Calculated properties

With RPBE, we obtain for a neutral Ni-on-Si antisite defect in CaF2-type NiSi2 (24-atom simulation cell) an average DOS within approximately ±0.4 eV of the Fermi level of 0.334 states/eV per atom.
Calculations on W substituting for Ta in TaP (P-6m2) (1 in 18) with PET-OMAD-S (machine-learned potential) yield a substitution energy of 1.0 eV.
With r2SCAN, we obtain for a (110)-oriented TiCo2Mn surface (Fm-3m) (thickness t = 6.0 Å) (remark: doubtful: it includes the strain energy of another functional's geometry) an E_surf of 2.6 J/m^2.
Calculations on ordered InTe0.5Se0.5 (Pmn21) with HSEsol yield a calculated Eg of 0.9 eV.
With PBEsol, we obtain for a (110)-oriented FeCoPt2 surface (Pmmm) (thickness t = 4.3 Å) a calculated Eg of 0.0 eV.
Calculations on a substitutional Ge impurity at the In site in InSn (Pm-3m) (1 of 16 replaced) with PBEsol (remark: doubtful) yield an average DOS within approximately ±0.4 eV of the Fermi level of 0.430 states/eV per atom.
Calculations on wulfenite (PbMoO4) (I41/a) with LAK yield an effective mass of electrons of 1.07 m_0.
With WC, we obtain for NiCu6 (C2/m) an average DOS within approximately ±0.2 eV of the Fermi level of 0.431 states/eV per atom.
Calculations on a (001)-oriented FeSb2 surface (Pnnm) (thickness t = 4.7 Å) with r2SCAN (remark: doubtful: it includes the strain energy of another functional's geometry) yield an E_surf of 1.0 J/m^2.
With PBE, we obtain for ordered Ba0.5Sr0.5F2 (R-3m) an isotropic shear modulus μ (Hill approximation) of 26.10 GPa, a Young's modulus (Voigt–Reuss–Hill average) of 68.21 GPa, an elastic constant C11 of 90.17 GPa, an elastic constant C12 of 42.35 GPa and an elastic constant C13 of 42.40 GPa.
With PET-OMat-S (machine-learned potential), we obtain for HfTiVN3 (Imm2) a lowest optical-branch frequency at the BZ center (negative for an imaginary mode) of 123.9 cm^-1.
With PBEsol, we obtain for a slab cut parallel to the (010) plane of Ca2PdCd (thickness: approx. 8 Å, indexing: ordered cell, substitution: Ba for outermost Ca) (remark: doubtful) an average DOS within approximately ±0.2 eV of the Fermi level of 0.713 states/eV per atom.
Calculations on a (11-20)-oriented CuCrS2 surface (R3m) (thickness t = 3.5 Å) with r2SCAN yield a mean nearest-neighbour distance of 2.223 Å, a film thickness (nucleus to nucleus) of 2.028 Å and a minimum nearest-neighbour distance of 2.195 Å.
With PBEsol, we obtain for Ir3Pt (Pm-3m) an average DOS within approximately ±0.4 eV of the Fermi level of 1.213 states/eV per atom, a ħω_p (directional average) of 9.482 eV, a bulk resistivity × MFP, directional mean of 3.624 10⁻¹⁶ Ω m² and a mixing energy relative to Pt and Ir in the Fm-3m structure of 91.28 meV/atom.
With SevenNet-0 (machine-learned potential), we obtain for Ni2GeSi (Pmc21) an isotropic shear modulus μ (Hill approximation) of 35.45 GPa and a Young's modulus (Voigt–Reuss–Hill average) of 98.50 GPa.
Measurements on Sb2Se3 (Pnma) find a volume of 27.09 Å³/atom (diffraction). With PBE+D3(BJ), we obtain for Sb2Se3 (Pnma) an average volume per atom of 26 Å^3/atom.
In experiments on bulk Sb2SeTe2 (R-3m), the band gap is 0.34 eV (296 K, optical transmission). With LDA, we obtain for a 2D sheet of Sb2SeTe2 (Pm) (layer count 2) a calculated Eg (direct) of 0.428 eV.
With PET-OMat-S (machine-learned potential), we obtain for ordered Pt2Si0.75Ge0.25 (I4/mmm) an elastic constant C44 of 53.08 GPa, a maximum zone-centre vibrational frequency of the computational cell of 392.9 cm^-1 and an alloy formation enthalpy from the I4/mmm parent compounds Pt2Si and Pt2Ge of 4.866 meV/atom.
In experiments on the (110) surface of GaP (F-43m), the electron affinity is 3.74 eV ((110) face, photoemission ionisation energy less the band gap). With HSE06@PBE, we obtain for a (110)-oriented zinc-blende GaP surface (thickness t = 13.5 Å) an E_vac − E_CBM of 4.1 eV.
With PBE, we obtain for a (110)-oriented MnCoPd2 surface (Pmmm) (thickness t = 6.7 Å) a work function Φ of 4.7 eV.
Calculations on a sheet of As (under +2% of biaxial strain in its plane) with HSE06+D3(BJ) yield an ionisation energy of 4.3 eV.
Measurements on V (bcc, Im-3m) find a mean surface energy of 2.5 J/m². Calculations on a (110)-oriented V surface (Im-3m) (thickness t = 12.7 Å) with EAM (force field) yield an E_surf of 2.1 J/m^2.
With LDA, we obtain for a 2D sheet of ordered ZrSnSe0.5S3.5 an E_vac − E_CBM of 6.5 eV.
With r2SCAN, we obtain for a slab cut parallel to the (110) plane of Li (slab thickness of about 10 Å) a work function Φ of 3.3 eV.